Calculated properties

We ran PW91 on a (001) slab of Be1 Hg2 Zn1 (P21) (12.6-Å-thick slab) and found that its workfunction is 4.39 eV. When a (100) slab of Cu2 Ge2 La1 (I4/mmm) (4.2-Å-thick slab) is calculated with rev-vdW-DF2, the workfunction is 4.04 eV. We ran DFT-LDA on a (10-10) slab of N3 Sc2 Y1 (P-3m1) (5.6-Å-thick slab) and found that its workfunction is 3.97 eV. When a (001) slab of FeSi-type CrSi (11.4-Å-thick slab) is calculated with DFT (PBE) (remark: doubtful), the workfunction is 4.37 eV. In experiments on CrSi (P213), the work function is 3.47 eV (298 K). When a (11-20) slab of Ba1 Bi1 Hf1 Sb1 (R3m) (6.6-Å-thick slab) is calculated with DFT (PBE), the workfunction is 3.34 eV. We ran DFT (PBEsol) on the (001) surface of rutile VO2 (P42/mnm) (5.7 Å film) and found that its workfunction is 4.93 eV. Experimentally, VO2 (P21/c) has a work function of 4.81 eV. When a sheet of Pb3Si2C3 is calculated with optB88-vdW (remark: doubtful), the workfunction is 4.30 eV. When a (110) slab of C3 Nb1 Ta1 W1 (I4mm) (6.6-Å-thick slab) is calculated with DFT (PBE), the workfunction is 3.79 eV. When the (0001) surface of corundum-type Ti2O3 (R-3c) (9.3 Å film) is calculated with DFT (r2SCAN), the workfunction is 3.41 eV. When Ti2O3 (R-3c) is measured, the work function is 3.9 eV (single crystal, (10-12) face, UHV cleaved). We ran AM05 on a (110) slab of fcc Pd (4.2-Å-thick slab) and found that its workfunction is 4.61 eV. In experiments on it, the work function is 5.2 eV ((110) face). When the (100) surface of Ta2Mo2CN (I-4m2) (8.7 Å film) is calculated with DFT (r2SCAN), the workfunction is 4.00 eV. When a (100) slab of white tin (Sn) (17.5-Å-thick slab) is calculated with DFT (PBEsol), the workfunction is 4.10 eV. Experiment gives it a work function of 4.4 eV ((100) face). We ran DFT (PBE) on a (11-20) slab of Al6 Ni1 Pt3 (P3m1) (6.2-Å-thick slab) and found that its workfunction is 4.60 eV. When a (100) slab of O4 Ti1 W1 (I-4m2) (3.9-Å-thick slab) is calculated with AM05, the workfunction is 3.95 eV. We ran optB86b-vdW on the (11-20) surface of MoP (P-6m2) (8.1 Å film) and found that its workfunction is 4.77 eV. We ran DFT (PBEsol) on a (11-20) slab of N2 Ta1 W1 (P3m1) (7.7-Å-thick slab) and found that its workfunction is 3.61 eV.